First-principles data

* Li2VSe2 (P-4m2), +2.25% shear strain between [001] and [100]: SevenNet-l3i5 (machine-learned potential) energy relative to the unstrained cell 0.424 meV/atom, shear stress 0.288 GPa
* AlBP2 (Pmma): LDA (remark: doubtful) density of states within about 0.2 eV of the Fermi level 0.046 states/eV per atom
* cubic perovskite SrSnO3: PBEsol longitudinal speed of sound in a polycrystal 6.686 km/s, transverse speed of sound in a polycrystal 3.861 km/s, elastic Debye temperature 536.6 K
* TaTi3Si4 (tantalum titanium silicide) (Pmmm): PET-MAD-S 1.6 (machine-learned potential) (remark: without LO-TO splitting) highest zone-center phonon 408 cm-1
* Cu2CoAl intermetallic (P3m1): PBEsol density 7.482 g/cm³, mean distance to the nearest neighbour 2.471 Å, lattice constant a 2.613 Å, lattice constant c 7.998 Å, mean distance from the Cu site to its 12 nearest neighbours 2.573 Å
* Ca2SrZr3O9 (calcium strontium zirconium oxide) (P4/mmm): rigid-ion Morse (force field) lowest optical phonon at the zone centre (negative if imaginary) -89.29 cm⁻¹
* Ir2PtNiSi4 (iridium platinum nickel silicide) (Pm), uniaxial strain ε = +1.2% along [100]: RPBE density of states within about 0.2 eV of the Fermi level 0.262 states/eV per atom
* Y2Se2HI (Pmm2), +1.5% biaxial strain in the (010) plane: PBEsol lattice constant a 3.819 Å, lattice constant b 3.858 Å, lattice constant c 9.719 Å, density 5.376 g/cm³, mean distance to the nearest neighbour 2.548 Å, shortest distance from I to its first shell of neighbours 2.988 Å
* LiGaNCl (R3m): PBE+D3(BJ) (remark: doubtful) hole mass (harmonic mean over directions) 0.843 m_e
* TaVO5 (tantalum vanadium oxide) (Pmn21), (100) plane strained biaxially by -1.5%: PET-OMat-S (machine-learned potential) volume 13.1 Å³/atom [observed: unstrained TaVO5 (Pnma): volume = 16.19 Å³/atom (diffraction)]
* SiGe (P-6m2), uniaxial strain ε = -1.6% along [11-20]: Tersoff (force field) lowest optical phonon at the zone centre (negative if imaginary) 84.55 cm⁻¹
* SnGeO2 (P4/nmm), (001) plane strained biaxially by +0.75%: r2SCAN calculated band gap 1.17 eV
* SrHg (Pm-3m): PBE volume 32.5 Å³/atom [observed: volume = 30.16 Å³/atom (diffraction)]
* orthorhombic-I HfO2, (100) plane strained biaxially by +0.8%: SevenNet-0 (machine-learned potential) volume 11.8 Å³/atom [observed: unstrained HfO2 (Pbca): volume = 11.04 Å³/atom (diffraction)]
* Sb2SeTe2, two-dimensional crystal, isotropic in-plane strain of +2.25%: PBE (remark: doubtful) electron affinity 4.92 eV
* Ga2AsSb (P3m1): PBEsol volume 26.0 Å³/atom